Simulation summary

1. TaFeIrAl (F4̄3m, no. 216): PET-OMat-S (machine-learned potential) (remark: without LO-TO splitting) ω_max(Γ) 294 1/cm
2. DyCoSi (P4/nmm): PBEsol+DMFT maximum dynamically screened moment of a d shell in the paramagnetic state 0.221 Bohr magnetons, highest instantaneous on-site magnetic moment of the d electrons 1.392 Bohr magnetons, quasiparticle mass renormalization 1.183
3. LaY4Cd (P4/mmm): optB86b-vdW average volume per atom 30.2 Å³/atom
4. HgSiF₆ (R3̄, no. 148): DFT (r2SCAN) heat of formation -2.73 eV per atom
5. Hg2Zn3S2Te3 (R3m), +1.5% shear strain between [1-100] and [11-20]: Stillinger-Weber (force field) (remark: without LO-TO splitting) ω_max(Γ) 402 1/cm
6. CsLaSeTe (R3m, no. 160): DFT (r2SCAN) theoretical density 4.963 g cm⁻³, mean NN distance 3.273 Å, unit-cell parameter a 4.618 Å, c 26.00 Å, mean distance d_avg of the 6 nearest atoms from the La site 3.155 Å
7. LuSc₂Co₃C₆ (C2, no. 5): DFT (r2SCAN) average distance from Sc to its 14 nearest neighbors 2.654 Å, average distance from Lu to its 14 nearest neighbors 2.663 Å
8. KNaAu2Te2 (P-3m1), on the lattice of KNaAg2Te2: hybrid DFT (HSE06) calculated band gap 0.00 eV
9. Cs₃PO₂S₂ (Imm2, no. 44): DFT (PBEsol) effective mass of electrons 0.40 m0
10. CaPbCl₄ (P4/mmm, no. 123): DFT (r2SCAN) minimum optical phonon frequency ω_min at the Γ point (imaginary modes negative) 34.99 1/cm, mean high-frequency relative permittivity 3.621, direction-averaged n(0) 1.903, optical birefringence (extraordinary minus ordinary) -0.009
11. Ag2CoSn (P63/mmc): DFT (PBEsol) heat of formation 0.18 eV per atom
12. OsRuAs₄ (P2/m, no. 10): DFT (r2SCAN) (remark: doubtful) effective mass of electrons 0.82 m0
13. Zn3NCl2I (Pm): rVV10 (remark: without LO-TO splitting) ω_max(Γ) 566 1/cm
14. ordered K₀.₅Na₀.₅RbSe (P4mm, no. 99): hybrid DFT (HSE06) energy at which optical absorption first reaches 10 per micrometre 3.464 eV, R(589 nm) 11.71 %, real refractive index (589 nm) 2.040, imaginary refractive index (589 nm) 0.000, real refractive index (193 nm) 1.459, imaginary refractive index (193 nm) 0.961
15. Co2SnSi2 (P-3m1): PET-OMAD-S (machine-learned potential) B0 155 GPa
16. HfNiPb (F-43m): r2SCAN0 calculated band gap 0.97 eV
17. ordered SnS₀.₄Se₀.₄Te₀.₂ (R3m, no. 160): revTPSS (remark: doubtful: it includes the strain energy of another functional's geometry) heat of formation -0.43 eV per atom
18. NiCN₂ (R3̄m, no. 166): DFT (LDA) net spin moment 0.00 μB per atom
19. RbLi₂BN₂ (I4/mmm, no. 139): hybrid DFT (HSE06) calculated min. direct gap 4.851 eV
20. AuAlTe₂ (R3̄m, no. 166): DFT (LDA) calculated band gap 0.19 eV
21. Y2CuAu (Fm-3m): LAK (remark: doubtful: it includes the strain energy of another functional's geometry) heat of formation -0.53 eV per atom
22. BaWF₆ (Fm3̄m, no. 225), ε_[001] = -1%, uniaxial: vdW-DF3-opt1 calculated band gap 0.00 eV
23. LaScAl₂ (P4/mmm, no. 123): hybrid DFT (HSE06) minimum optical phonon frequency ω_min at the Γ point (imaginary modes negative) 113.7 1/cm
24. VCrNi₈ (P4/m, no. 83): hybrid DFT (HSE06) mean density of states in a window of roughly ±0.4 eV centred on EF 0.654 states/eV per atom, Voigt–Reuss–Hill shear modulus 86.81 GPa, modulus of elasticity (Hill average) 231.8 GPa, maximum zone-centre phonon frequency ω_max of the modelled cell 281.7 1/cm, enthalpy of mixing ΔH_mix from the I4/m end members VNi₄ and CrNi₄ -5.443 meV atom⁻¹, νH 0.335
25. BaAu₂Sn₂ (P2₁/m, no. 11): TM average volume per atom 25.5 Å³/atom; vs experimental value: BaAu2Sn2 (P4/nmm): volume = 25.76 Å³/atom (273 K, diffraction)
26. RbVBr6 (C2/m): DFT (PBEsol) minimum optical phonon frequency ω_min at the Γ point (imaginary modes negative) 25.04 1/cm
27. Pt (R3̄m, no. 166): SOGGA average volume per atom 14.9 Å³/atom; vs experimental value: Pt (Fm-3m): volume = 15.08 Å³/atom (diffraction)
28. TiSiC₂ (P3m1, no. 156): DFT (PBEsol) direction-averaged hole mass mh (harmonic mean) 0.335 m0
29. ZrWGeSi₃ (P4mm, no. 99): BEEF-vdW average volume per atom 15.4 Å³/atom
30. Ba₃As₂P₄N₈O₆ (P1̄, no. 2), ε_[001] = +2.4%, uniaxial: r2SCAN+SOC average volume per atom 13.9 Å³/atom
31. ReFePd (P3m1, no. 156): PET-OMat-S (machine-learned potential) (remark: not the ground state) Voigt–Reuss–Hill shear modulus 108.0 GPa, modulus of elasticity (Hill average) 271.7 GPa, stiffness matrix element C11 337.0 GPa, stiffness matrix element C12 95.24 GPa, stiffness matrix element C13 101.3 GPa, stiffness matrix element C33 418.1 GPa
32. MoTa2W3 (P-3m1): PET-OMat-S (machine-learned potential) Voigt–Reuss–Hill shear modulus 92.35 GPa, modulus of elasticity (Hill average) 247.0 GPa, stiffness matrix element C11 374.4 GPa, stiffness matrix element C12 190.7 GPa, stiffness matrix element C13 197.7 GPa, stiffness matrix element C33 360.7 GPa